trigonal WAlScO₆ (P-31c, trigonal) was studied in DFT-HSE06, where its a equals 5.042 Å, its c lattice constant equals 8.492 Å, its calculated density equals 6.250 g/cm^3, its mean nearest-neighbour distance equals 1.936 Å and its average nearest-neighbor distance around Al (CN = 6) equals 1.964 Å.
Within optB88-vdW, cubic Ni₄AgNb (F-43m, cubic) is found to have a N(E) within ~0.2 eV of EF of 0.704 states/eV per atom.
BeCd2ZnSe4 (R3m) was studied in DD-r2SCANH, where its computed smallest direct gap equals 2.283 eV.
tetragonal AlInTe₂ (I4/mcm, tetragonal) was studied in DFT-PBEsol, where its ΔHf equals -0.34 eV atom⁻¹.
tetragonal InGa₂Rh (I-4m2, tetragonal) was studied in PBEsol+DMFT, where its computed Eg equals 0.00 eV.
Within DFT (LDA), tetragonal Ni₅SbTe₂ (I4/mmm, tetragonal) is found to have a mean atomic volume of 16.0 Å³ per atom.
tetragonal PbAg₂MgS₄ (P-42m, tetragonal) was studied in DFT-r2SCAN, where its ΔHf equals -0.53 eV atom⁻¹.
Within vdW-DF2, ilmenite-type NbNaO₃ (+1% biaxial strain in the (0001) plane) is found to have a computed Eg of 3.82 eV. As measured, unstrained NbNaO3 (Pbcm) has a band gap of 3.48 eV.
cubic Cu₃Li (Pm-3m, cubic) (+1.2% shear strain between [110] and [001]) was studied in DFT-PBEsol, where its lowest optical phonon frequency at Γ (imaginary shown as negative) equals 173.0 cm^-1.
orthorhombic CsClF₂ (Pnnm, orthorhombic) was studied in r2SCAN+D3(BJ)-ATM, where its hole effective mass (harmonic mean over directions) equals 4.210 m_0.
Within DFT-HSE06, rhombohedral ZnBeTe₂ (R3m, rhombohedral) is found to have a computed smallest direct gap of 2.985 eV.
Within DFT-r2SCAN, tetragonal VYS₄ (I4₁/a, tetragonal) is found to have a ΔHf of -1.37 eV atom⁻¹.
TiHf2O6 (P-31m) was studied in WC (remark: doubtful), where its conduction-band effective mass equals 1.37 m_0.
Within r2SCAN+SOC, tetragonal Ru₂HfZr (P4/mmm, tetragonal) is found to have a mean atomic volume of 17.1 Å³ per atom.
Within DFT-PBEsol, KAl2F7 (Cmmm) (remark: doubtful) is found to have a hole effective mass (harmonic mean over directions) of 3.916 m_0.
cubic PtSi₂ (Fm-3m, cubic) was studied in revTPSS, where its mean atomic volume equals 15.9 Å³ per atom.
Within DFT-PBEsol, cubic PtAg₇ (Fm-3m, cubic) is found to have a Voigt-Reuss-Hill Poisson ratio ν_VRH of 0.350, a polycrystalline longitudinal elastic wave velocity vl of 4.069 km/s, a vt (polycrystal) of 1.953 km/s and a θD^el of 257.7 K.
Within DFT-HSE06, K3TaSeTe3 (R3m) is found to have a computed Eg of 2.02 eV.
tetragonal GaCo₂Y₃ (P4/mmm, tetragonal) (-0.75% biaxial strain in the (001) plane) was studied in DFT-r2SCAN (remark: doubtful), where its net magnetization equals 0.23 μB per atom.
Within r2SCAN+D3(BJ), trigonal Sn₃TaS₄Se₄ (P3m1, trigonal) is found to have a ΔHf of -0.62 eV atom⁻¹.
rhombohedral GaScN₂ (R-3m, rhombohedral) (+1.6% uniaxial strain along [11-20]) was studied in MACE-MPA-0 (machine-learned potential), where its mean atomic volume equals 10.6 Å³ per atom.
Within DFT-PBEsol, tetragonal ZnPrLaCa (I4/mmm, tetragonal) is found to have a ΔHf of -0.03 eV atom⁻¹.
Within HSE06+BSE, rhombohedral YAsO₃ (R3m, rhombohedral) (on the lattice of InAsO3) is found to have a ground-state direct-exciton binding energy of 0.825 eV, an optical gap (lowest bright exciton) of 5.057 eV and a refractive index at 589 nm including excitonic effects of 1.994.
hexagonal Ga₂Cu₄Ti₃ (P-62m, hexagonal) was studied in DFT-r2SCAN, where its ΔHf equals -0.27 eV atom⁻¹.
monoclinic CdZnHgSe₃ (Cc, monoclinic) (-1% uniaxial strain along [010]) was studied in DFT-HSE06, where its computed smallest direct gap equals 1.116 eV, its strain energy equals 0.479 meV atom⁻¹ and its uniaxial stress σ (positive in tension) equals -0.568 GPa.
BeCdSi2P4 (I-4) was studied in M08-SO, where its computed smallest direct gap equals 3.996 eV.
Within DFT-HSE06, orthorhombic PbCd₃Se₄ (Pmmm, orthorhombic) is found to have a N(E) within ~0.2 eV of EF of 0.066 states/eV per atom.
Within DFT-PBEsol, tetragonal SnCs₂Cl₄I₂ (I4/mmm, tetragonal) is found to have an elastic stiffness constant C33 of 12.00 GPa, an elastic stiffness constant C44 of 6.34 GPa, a highest phonon frequency at q = 0 for the cell used in the calculation of 274.4 cm^-1, a Voigt-Reuss-Hill Poisson ratio ν_VRH of 0.295, a polycrystalline longitudinal elastic wave velocity vl of 2.106 km/s and a vt (polycrystal) of 1.135 km/s.
half-Heusler LiCaP (F-43m) was studied in DFT-PBEsol, where its mean atomic volume equals 22.1 Å³ per atom.
orthorhombic AlGa₃BSb₅ (Imm2, orthorhombic) was studied in PET-OMAD-S (machine-learned potential) (remark: without LO-TO splitting), where its highest Γ-point phonon frequency equals 483 cm^-1.
triclinic CuGeF₆ (P-1, triclinic) (-1% biaxial strain in the (001) plane) was studied in evGW@r2SCAN, where its computed Eg equals 9.44 eV.
cubic AlSb (F-43m, cubic) (+2.25% shear strain between [110] and [001]) was studied in DFT-HSE06, where its computed smallest direct gap equals 2.150 eV, its strain energy equals 1.919 meV atom⁻¹ and its shear stress τ equals 0.931 GPa. Experimentally, unstrained AlSb (F-43m) has a smallest direct gap of 2.22 eV.